Formula	Symmetry	System	experiment	Theory	Remark	Result
monoclinic ordered Hf₀.₂₅Ti₀.₇₅O₂	C2/m, #12	under +2.25% shear between [100] and [010]	-	GFN1-xTB (tight binding)	doubtful	CBM effective mass 1.31 m0
orthorhombic ordered Mo₀.₅W₀.₅O₃	Amm2, #38	-1.6% equibiaxial strain in (001)	-	PBEsol	doubtful	harmonic mean of the directional hole effective masses 1.508 m0
orthorhombic Mo3 Ru5	Pmm2, #25	-1.5% equibiaxial strain in (001)	-	PET-OMat-S (machine-learned potential)	-	mean atomic volume 14.3 Å³/atom
ilmenite CdTiO3	R-3	-	CdTiO3 (R-3): band gap 3.98 eV (film, 125.07 nm, UV-Vis transmission)	GLLB-SC	-	theoretical band gap 5.24 eV
rhombohedral Ge1 Pt2 Si1 Ti2	R3m, #160	+0.8% equibiaxial strain in (0001)	-	PBE	-	mean atomic volume 17.7 Å³/atom
cubic ordered SrSe₀.₂₅S₀.₇₅	Pm3̄m, #221	-	-	MACE-MPA-0 (machine-learned potential)	-	VRH shear modulus G 30.94 GPa; aggregate Young's modulus Y (VRH) 75.73 GPa; elastic tensor component C11 100.9 GPa; elastic tensor component C12 18.10 GPa; elastic tensor component C44 25.42 GPa; Poisson's ratio (Voigt–Reuss–Hill average) 0.224
CsCl-type CsAu	Pm-3m	-	-	PBEsol	-	theoretical minimum direct energy gap 1.319 eV
L12 FeNi3	Pm-3m	-	-	SevenNet-0 (machine-learned potential)	-	bulk modulus 174 GPa
CoNi3Al4	Im-3m	-0.5% biaxial strain in the (001) plane	-	SevenNet-0 (machine-learned potential)	-	E_strain 0.174 meV per atom; avg. in-plane stress (+ = tension) -0.463 GPa
cubic Hg1 O4 S1	F4̄3m, #216	-	-	TPSS	doubtful	harmonic mean of the directional hole effective masses 6.830 m0
hexagonal ordered Si₀.₅Sn₀.₅	P6₃/mmc, #194	-	-	LDA	-	bulk modulus 72 GPa
cubic Ag2 Br6 Se1	Fm3̄m, #225	-	-	PET-MAD-S 1.6 (machine-learned potential)	-	wavenumber of the lowest-lying optical phonon at the Brillouin zone centre (negative if imaginary) -85.20 cm⁻¹
orthorhombic Nb2 Pd3 Se8	Pbam, #55	-2% equibiaxial strain in (001)	-	PBEsol	-	mean atomic volume 21.4 Å³/atom
tetragonal Cr1 Nb1 O4	I4̄m2, #119	+1% equibiaxial strain in (001)	-	r²SCAN	-	magnetic moment per atom 0.50 μ_B/atom
monoclinic La4 O9 Y2	C2/m, #12	-	-	LDA (VWN)	-	theoretical band gap 3.70 eV
hexagonal Ba2 Cs1	P6₃/mmc, #194	same cell size and shape as CsK₂	-	LDA	doubtful	mean NN distance 4.506 Å; avg. NN distance at the Ba site (6 neighbors) 4.298 Å
cubic Ga2 Zn1	Fm3̄m, #225	-	-	WC	-	mean atomic volume 17.8 Å³/atom
CSi7	Pmm2	at 2 GPa	-	PET-MAD-S 1.6 (machine-learned potential)	-	mean atomic volume 16.9 Å³/atom
rhombohedral ordered CdSe₀.₅Te₀.₅	R3̄m, #166	-	-	MACE-MPA-0 (machine-learned potential)	doubtful: it includes the strain energy of another functional's geometry	ΔE relative to P4/nmm 0.72 meV per atom
Ga4PAs3	P3m1	-	Ga4PAs3 (alloy, F-43m): band gap 1.72 eV (film, photoluminescence)	PBE	-	theoretical band gap 0.39 eV
rhombohedral N5 Ru3 Zr2	R3̄m, #166	-	-	PET-OMat-S (machine-learned potential)	-	enthalpy of formation -0.47 eV/atom
rhombohedral Cd1 Se3 Te4 Zn6	R3m, #160	-	-	PET-MAD-S 1.6 (machine-learned potential)	-	mean atomic volume 26.8 Å³/atom
monoclinic ordered Ge₀.₅Si₀.₅O₂	P2₁/c, #14	-	-	PBEsol	-	theoretical band gap 2.24 eV
Cu1 O2 Sn1	-	two-dimensional (2D) nanosheet, ε_biax = +2.25% in plane	-	LDA	-	theoretical band gap 0.00 eV